Q: What does r2SCAN give for NbW2CrAsP (space group P4mm, no. 99) (1/1 superlattice) (remark: doubtful: it includes the strain energy of another functional's geometry)?
A: The formation energy is -0.11 eV/atom.

Q: What does PBEsol give for LiMgAs (space group P4/nmm, no. 129)?
A: The formation energy is -0.68 eV/atom.

Task: estimate the PBE result for a 2D form of PbSb2Te4 (2L, θ = 180°, Te atop Sb) (remark: doubtful).
Answer: conduction band minimum below the vacuum level 4.34 eV

Q: What does PBE give for Co4NiCu3 (space group P2, no. 3)?
A: The volume is 11.3 Å³/atom.

Task: estimate the HSE06 result for a sheet of NiBr2 (two layers, turned 180°, Br over a deeper Br).
Answer: ionization potential (IP) 7.21 eV

Q: What does SevenNet-l3i5 (machine-learned potential) give for Co2Zn2O2TeSe (space group P3m1, no. 156) (1/1 superlattice)?
A: The bulk modulus B is 77 GPa.

Q: What does PBE give for Ru (space group Fm-3m)?
A: The volume is 13.8 Å³/atom.
Experiment gives Ru (P63/mmc) a volume of 13.57 Å³/atom (diffraction).

Q: What does r2SCAN give for a sheet of WSTe (remark: doubtful)?
A: The conduction band minimum below the vacuum level is 2.99 eV.

Q: What does LDA give for CoPtNi (space group Imm2)?
A: The magnetization M is 0.94 μ_B/atom.

Task: estimate the PBE+D3(BJ) result for a sheet of WSeTe (two layers, parallel, Te over a hollow).
Answer: a-axis length 3.388 Å, mean nearest-neighbour distance 2.603 Å, separation of the outermost nuclei along the surface normal 10.13 Å and distance between the centres of the two layers 6.622 Å

Q: What does PBE+D3(BJ) give for a 2D form of NbNBr (2L, parallel, top-layer Br over bottom-layer N)?
A: The a-axis length is 3.295 Å, the mean nearest-neighbour distance is 2.279 Å, the separation of the outermost nuclei along the surface normal is 8.613 Å and the distance between the centres of the two layers is 5.879 Å.

Q: What does PBE give for a sheet of In2S3 (two layers, turned 180°, S over S)?
A: The calculated bandgap is 0.97 eV.

Q: What does revPBE+D3(BJ) give for a sheet of CuI?
A: The calculated bandgap is 2.20 eV.

Q: What does r2SCAN give for BaAuBi (space group P63/mmc, no. 194)?
A: The GH is 24.18 GPa, the Hill Young's modulus EH is 61.29 GPa, the elastic stiffness c11 is 99.44 GPa, the elastic stiffness c12 is 47.05 GPa, the elastic stiffness c13 is 19.41 GPa and the elastic stiffness c33 is 54.21 GPa.

Task: estimate the PET-OMat-S (machine-learned potential) result for Co3Ag (space group P63/mmc, no. 194).
Answer: volume 12.7 Å³/atom

Task: estimate the MS2 result for NaAgTe (space group P4/nmm).
Answer: hole eff. mass (directional harmonic avg.) 0.242 m_e

Task: estimate the r2SCAN result for 4H-zinc selenide (space group P63mc, no. 186).
Answer: CBM effective mass 0.12 m_e
Measurements on ZnSe (F-43m) find an electron mass of 0.16 m_e (298 K, density-of-states).

Task: estimate the LDA result for Pd4SnPbGe2 (space group P21, no. 4) (2/2 superlattice).
Answer: calculated bandgap 0.00 eV

Task: estimate the optB86b-vdW result for VGeSe4 (space group P-3m1, no. 164) (1/1 superlattice) (remark: doubtful: it includes the strain energy of another functional's geometry).
Answer: formation energy -0.40 eV/atom

Task: estimate the PBE result for Ti2PdPtGeSi (space group Pmm2) (1 + 1 superlattice).
Answer: formation energy -0.76 eV/atom

Task: estimate the PBE+D3(BJ) result for a 2D form of ordered In0.5Ga0.5S (2L, parallel, top-layer S over bottom-layer In).
Answer: calculated bandgap 1.48 eV

Task: estimate the r2SCAN+rVV10 result for a 2D form of BiSbSeTe2.
Answer: calculated bandgap 0.98 eV

Task: estimate the PBE result for ordered Sc0.5Al0.5BN2 (space group P3m1, no. 156) (3/3 superlattice).
Answer: hole eff. mass (directional harmonic avg.) 1.038 m_e

Q: What does PBE give for hcp silver (space group P63/mmc, no. 194)?
A: The DOS within ~0.4 eV of EF is 0.280 states/eV per atom, the unscreened plasma energy averaged over polarisation directions is 8.921 eV, the in-plane Drude plasma frequency is 8.947 eV, the c-axis Drude plasma frequency is 8.870 eV and the ρλ along the c-axis is 9.069 10⁻¹⁶ Ω m².
Measurements on Ag (Fm-3m) find a plasma energy of 9.2 eV (Drude fit with constant interband permittivity), a plasma energy of 9.1 eV (Drude, interband term separate) and a plasma energy of 9 eV (approximate, Drude plasma energy).

Task: estimate the LDA result for ordered KBr0.25Cl0.25I0.5 (space group Cm, no. 8) (1/1 superlattice).
Answer: formation energy -1.91 eV/atom

Task: estimate the LAK result for ordered ZnS0.5Te0.5 (space group P-4m2, no. 115).
Answer: hole eff. mass (directional harmonic avg.) 0.314 m_e

Task: estimate the GLLB-SC result for Mg2PI (space group R3m, no. 160).
Answer: CBM effective mass 0.24 m_e

Q: What does LDA give for ordered In0.5Ga0.5Sb0.75P0.25 (space group Cmm2, no. 35) (1/1 superlattice)?
A: The formation energy is -0.10 eV/atom.

Q: What does PW91 give for NiMn (space group P-6m2, no. 187) (remark: doubtful)?
A: The DOS within ~0.4 eV of EF is 1.579 states/eV per atom.

Q: What does PBEsol give for TaSiC2 (space group I-42d, no. 122)?
A: The formation energy is 0.16 eV/atom.

Q: What does PBE+D3(BJ) give for a 2D form of GeScSbSe4 (bilayer, parallel stacking, Se over Se)?
A: The interlayer binding energy Eb of the two sheets is 0.258 J/m2.

Q: What does PBE+D3(BJ) give for a 2D form of Sc2SeTe2 (bilayer, parallel stacking, Te over Te)?
A: The interlayer binding energy Eb of the two sheets is 0.400 J/m2.